| formula | symmetry | case | expt. | functional | remark | V/N [Å³/atom] |
|---|---|---|---|---|---|---|
| orthorhombic silver sulphide | Cmcm | under biaxial strain of +1.2% in the (100) plane | unstrained Ag2S (P21/c): volume = 18.90 Å³/atom (diffraction) | MACE-MPA-0 (machine-learned potential) | doubtful: it relaxed to a cell whose proportions differ from the given one's by over 8% | 23.4 |
| hexagonal lanthanum triiodide | P6<sub>3</sub>/m | - | - | PBEsol | - | 38.8 |
| tetragonal InTiCN | P4/mmm | - | - | AM05 | - | 11.5 |
| monoclinic NbSiCSn | Cm | pressure: 0.5 GPa | - | PBEsol | - | 16.0 |
| orthorhombic GeSi<sub>2</sub>O<sub>6</sub> | C222 | -1.5% axial strain in the [001] direction | - | PBEsol | - | 14.6 |
| tetragonal MnCo<sub>2</sub>Ni | P4mm | - | - | PET-OMat-S (machine-learned potential) | - | 11.0 |
| monoclinic Ti<sub>3</sub>ZrSi<sub>8</sub> | Cm | - | - | r2SCAN | - | 14.9 |
| trigonal GaAlP<sub>2</sub> | P3m1 | pressure: 0.5 GPa | - | PBE+D3(BJ) | - | 20.2 |
| monoclinic PdNi<sub>3</sub>GeSi<sub>3</sub> | Pm | under biaxial strain of -2.25% in the (100) plane | - | PBE | - | 13.1 |
| 2H-AuAlO2 | P63/mmc | - | - | SevenNet-0 (machine-learned potential) | - | 11.5 |
| orthorhombic SbB<sub>2</sub>N<sub>3</sub> | Amm2 | - | - | rev-vdW-DF2 | - | 10.7 |
| cubic perovskite CsHgF<sub>3</sub> | Pm-3m | - | volume = 19.09 Å³/atom (diffraction) | r2SCAN | - | 19.5 |